Calculated properties

Sc$_{5}$InN$_{6}$ [Cmmm, No. 65] by r²SCAN0 → theoretical min. direct gap 2.602 eV
TiSiN$_{2}$O [Cc, No. 9], under uniaxial strain of +1% in the [001] direction by DFT (r2SCAN) → theoretical min. direct gap 2.817 eV
lithium metagallate [P6$_{3}$/mmc, No. 194] by GW (G₀W₀@PBE) → theoretical min. direct gap 4.795 eV; vs measured: LiGaO2 (Pna21): band gap = 5.6 eV (powder, optical band gap)
InScN$_{2}$ [P3m1, No. 156], same cell size and shape as InGaN$_{2}$ by GW (G₀W₀@PBE) → theoretical min. direct gap 2.517 eV
AlInAsSb [Pmm2] by HSEsol → theoretical min. direct gap 0.803 eV
HfSnO$_{4}$ [Cmmm, No. 65] by GW (G₀W₀@PBE) → theoretical min. direct gap 3.716 eV
caesium hydrogen sulphate [P2$_{1}$/c, No. 14], under uniaxial strain of -0.8% in the [100] direction by HSE06@PBE → theoretical min. direct gap 7.559 eV
GaAl$_{3}$Sb$_{4}$ [P$\bar{4}$m2, No. 115], at p = 4 GPa by HSE06@PBE → theoretical min. direct gap 1.568 eV